Simulation summary

* GaSb-I, (110) biaxial strain, ε = +2.4%: r2SCAN lowest Γ-point phonon frequency excluding acoustic modes (imaginary reported as negative) 213.8 1/cm
* YNbO4 in Cmmm: PBE lowest Γ-point phonon frequency excluding acoustic modes (imaginary reported as negative) -213.0 1/cm
* BaAl2ZrO6 in Imm2: MACE-MPA-0 (machine-learned potential) lowest Γ-point phonon frequency excluding acoustic modes (imaginary reported as negative) -204.9 1/cm
* rhombohedral Al3PtRu4Ti2 in R3m: PET-OMat-S (machine-learned potential) lowest Γ-point phonon frequency excluding acoustic modes (imaginary reported as negative) 109.5 1/cm
* rhombohedral AgLiF2 in R-3m, -3% [1-100] uniaxial strain: PBE lowest Γ-point phonon frequency excluding acoustic modes (imaginary reported as negative) 86.64 1/cm, relative permittivity εr (electronic contribution, averaged over directions) 3.883, direction-averaged n(0) 1.970
* CuAu-ordered InAgSe2: optB88-vdW lowest Γ-point phonon frequency excluding acoustic modes (imaginary reported as negative) 25.78 1/cm
* monoclinic PtSnS2Se2 in P2/m: MACE-MPA-0+D3(BJ) (machine-learned potential) lowest Γ-point phonon frequency excluding acoustic modes (imaginary reported as negative) 83.23 1/cm
* rutile VO2 in P42/mnm: PET-OMat-S (machine-learned potential) (remark: doubtful: it relaxed to a cell whose proportions differ from the given one's by over 8%) lowest Γ-point phonon frequency excluding acoustic modes (imaginary reported as negative) 171.2 1/cm
* ZnSnO3 in R3c, +3% biaxial strain in the (0001) plane: r2SCAN lowest Γ-point phonon frequency excluding acoustic modes (imaginary reported as negative) 100.6 1/cm, relative permittivity εr (electronic contribution, averaged over directions) 4.537, direction-averaged n(0) 2.130
* 2H-WS2 in P63/mmc: GFN1-xTB (tight binding) (remark: doubtful: it relaxed to a cell whose proportions differ from the given one's by over 8%) lowest Γ-point phonon frequency excluding acoustic modes (imaginary reported as negative) 23.66 1/cm
* InAlSb2 in P-4m2, +0.8% uniaxial strain along [001]: r2SCAN lowest Γ-point phonon frequency excluding acoustic modes (imaginary reported as negative) 53.82 1/cm
* tetragonal Al2NiRu in P4/mmm, sheared by +3% between the [100] and [001] axes: MACE-MPA-0 (machine-learned potential) lowest Γ-point phonon frequency excluding acoustic modes (imaginary reported as negative) 149.5 1/cm
* tetragonal Al2CuIr in P4/mmm, at 2 gigapascals: PET-MAD-S 1.6 (machine-learned potential) lowest Γ-point phonon frequency excluding acoustic modes (imaginary reported as negative) 122.2 1/cm
* rocksalt VC in Fm-3m, (001) biaxial strain, ε = -1%: r2SCAN lowest Γ-point phonon frequency excluding acoustic modes (imaginary reported as negative) 520.3 1/cm
* chalcopyrite InCuSe2 in I-42d, (001) biaxial strain, ε = -0.75%: PET-OMat-S+D3(BJ) (machine-learned potential) lowest Γ-point phonon frequency excluding acoustic modes (imaginary reported as negative) 48.43 1/cm
* beta-Si3N4 in P63/m, (0001) biaxial strain, ε = -2.4%: r2SCAN lowest Γ-point phonon frequency excluding acoustic modes (imaginary reported as negative) 166.3 1/cm, relative permittivity εr (electronic contribution, averaged over directions) 3.978; vs expt.: unstrained Si3N4 (P63/m): electronic permittivity = 4
* tetragonal ZnCdMg2O4 in P4/mmm: PBE lowest Γ-point phonon frequency excluding acoustic modes (imaginary reported as negative) 111.5 1/cm
* rhombohedral Bi2TiCd in R-3m: PBE lowest Γ-point phonon frequency excluding acoustic modes (imaginary reported as negative) 41.18 1/cm
* monoclinic Ni2PdPtGe4 in Pm: PET-OMat-S (machine-learned potential) lowest Γ-point phonon frequency excluding acoustic modes (imaginary reported as negative) 70.77 1/cm
* trigonal GaInP2 in P3m1, (0001) in-plane biaxial strain of +1.6%, no out-of-plane cell relaxation: PBEsol (remark: doubtful: the pseudopotential, basis or grid may have caused an error) lowest Γ-point phonon frequency excluding acoustic modes (imaginary reported as negative) 61.06 1/cm
* half-Heusler ZrNiSn in F-43m: PET-MAD-S 1.6 (machine-learned potential) lowest Γ-point phonon frequency excluding acoustic modes (imaginary reported as negative) 195.1 1/cm
* orthorhombic GaB2As3 in Imm2, (001) biaxial strain, ε = -0.5%: PET-OMat-S (machine-learned potential) lowest Γ-point phonon frequency excluding acoustic modes (imaginary reported as negative) 103.6 1/cm
* SrCaZr2O6 in P4/mmm: rigid-ion Morse (force field) lowest Γ-point phonon frequency excluding acoustic modes (imaginary reported as negative) -84.71 1/cm
* Li2NaAs in Fm-3m: PBE lowest Γ-point phonon frequency excluding acoustic modes (imaginary reported as negative) 146.8 1/cm, relative permittivity εr (electronic contribution, averaged over directions) 8.094, direction-averaged n(0) 2.845, Δn (ne − no) 0.000